{"formula": "BeZnSeTe", "sg": "#156", "case": "-1.5% (0001) biaxial strain", "xc": "PBEsol", "mean atomic volume [Å³/atom]": 21.7}
{"formula": "α-zirconium", "sg": "#194", "case": "4.5 GPa", "xc": "PBE", "mean atomic volume [Å³/atom]": 22.3, "experiment": "Zr (P63/mmc) at ambient pressure: volume = 23.28 Å³/atom (diffraction)"}
{"formula": "HfRuPdSi2", "sg": "I-4m2", "xc": "PET-OMat-S (machine-learned potential)", "mean atomic volume [Å³/atom]": 15.6}
{"formula": "zinc-blende AlAs", "sg": "F-43m", "case": "at 3 GPa", "xc": "PET-OMat-S (machine-learned potential)", "mean atomic volume [Å³/atom]": 22.6, "experiment": "AlAs (F-43m) at ambient pressure: volume = 22.67 Å³/atom (diffraction)"}
{"formula": "FeSi-type RuSi", "sg": "P213", "xc": "LDA", "mean atomic volume [Å³/atom]": 12.7}
{"formula": "TaSi3C4", "sg": "#156", "xc": "r2SCAN", "mean atomic volume [Å³/atom]": 11.3}
{"formula": "antifluorite dilithium telluride", "case": "+2.4% [111] uniaxial strain", "xc": "PBEsol", "mean atomic volume [Å³/atom]": 22.7, "experiment": "unstrained Li2Te (Fm-3m): volume = 22.93 Å³/atom (diffraction)"}
{"formula": "B2 caesium iodide", "xc": "LDA", "mean atomic volume [Å³/atom]": 42.8, "experiment": "volume = 47.62 Å³/atom (diffraction)"}
{"formula": "L21 ScPd2Al", "xc": "rev-vdW-DF2", "mean atomic volume [Å³/atom]": 16.1}
{"formula": "delafossite LaCuO2", "sg": "R-3m", "case": "at 4 GPa", "xc": "PBEsol", "mean atomic volume [Å³/atom]": 17.1, "experiment": "LaCuO2 (R-3m) at ambient pressure: volume = 18.10 Å³/atom (diffraction)"}
{"formula": "CuAu-ordered GaAlAs2", "sg": "P-4m2", "case": "+1.2% biaxial strain in the (110) plane", "xc": "PET-MAD-S 1.6 (machine-learned potential)", "mean atomic volume [Å³/atom]": 23.2}
{"formula": "vacancy-ordered double perovskite rubidium hexachlorostannate(IV)", "case": "1.5 GPa", "xc": "PET-OMat-S (machine-learned potential)", "mean atomic volume [Å³/atom]": 28.5, "experiment": "Rb2SnCl6 (Fm-3m) at ambient pressure: volume = 28.94 Å³/atom (diffraction)"}